RhCo$_3$ intermetallic (space group Cmmm), (010) in-plane biaxial strain of +0.8% by GGA-PBE => average volume per atom 12 A^3/atom
strontium zirconium hafnium oxide Sr$_3$ZrHf$_2$O$_9$ (space group P4/mmm) by GGA-PBE => theoretical band gap 3.4 eV
kesterite-type copper zinc silicon selenide by optB88-vdW => theoretical minimum direct band gap 0.379 eV; vs lab value: Cu2ZnSiSe4 (wurtz-stannite, Pmn21): smallest direct gap = 2.35 eV (300 K)
Fe$_5$Co$_2$ intermetallic (space group Fmmm) by GGA-PBEsol (remark: doubtful) => mean density of states in a window of roughly ±0.2 eV centred on E$_F$ 0.855 states/eV per atom
tetragonal strontium magnesium tungstate by GGA-PBE (remark: doubtful) => hole effective mass m$_h$* harmonically averaged over directions 1.899 m0
gray tin (tin), ε_[001] = -0.8%, uniaxial by PBE+D3(BJ) => average volume per atom 36 A^3/atom; vs lab value: unstrained Sn (Fd-3m): volume = 34.19 Å³/atom (diffraction)
B2 TaRu (space group Pm-3m) by LDA+SOC => mean density of states in a window of roughly ±0.2 eV centred on E$_F$ 1.436 states/eV per atom, mean carrier speed at the Fermi energy 3.334 10⁵ m/s
NbW3 (space group Cmmm), +1.5% biaxial strain in the (001) plane by PW91 => average volume per atom 17 A^3/atom
barium nickel osmium oxide Ba$_2$NiOsO$_6$ (space group P-3m1) by PBE+U => formation energy per atom -2.2 eV atom⁻¹
magnesium cadmium zinc oxide MgCd$_2$Zn$_3$O$_6$ (space group P3m1) by PBE+D3(BJ) (remark: doubtful: it includes the strain energy of another functional's geometry) => formation energy per atom -1.4 eV atom⁻¹
barium strontium indium oxide BaSrIn$_2$O$_5$ (space group Cc), +1.5% [100] uniaxial strain, lateral dimensions fixed by PBEsol+D3 (remark: doubtful) => hole effective mass m$_h$* harmonically averaged over directions 0.793 m0
rock-salt GaN (space group Fm-3m) by r²SCAN => Voigt-Reuss-Hill Poisson ratio ν$_{VRH}$ 0.226, polycrystalline longitudinal sound velocity 7.939 km/s, aggregate shear-wave velocity V$_S$ 4.723 km/s, θ$_D$ from elastic constants 737.0 K; vs lab value: GaN (P63mc): longitudinal speed of sound = 7.799 km/s (single crystal, average of measured single-crystal elastic constants), transverse speed of sound = 4.44 km/s (from the single-crystal elastic constants), Debye temperature = 653 K (single crystal, from elastic constants, average of measured single-crystal elastic constants); GaN (wurtzite, P63mc): Poisson's ratio = 0.23
Ba2EuGa2Al3 (space group P63/mmc) by PBE+U => theoretical k-mesh bandgap (can be wider than the actual bandgap, values under 0.1 eV given as 0) 0.00 eV
Ga$_7$P$_3$Sb$_4$ (space group R3m), +2% [0001] uniaxial strain, lateral dimensions fixed by PET-OMat-S (machine-learned potential) => strain energy E$_s$ 3.416 meV per atom, σ (uniaxial, tension positive) 2.094 GPa
Cd4SSeTe2 (space group Pm), at 1 GPa by PBE+D3 (remark: doubtful) => hole effective mass m$_h$* harmonically averaged over directions 0.142 m0
Li$_2$AuZnCd$_4$ intermetallic (space group R3m) by PET-OMAD-S (machine-learned potential) => formation energy per atom -0.2 eV atom⁻¹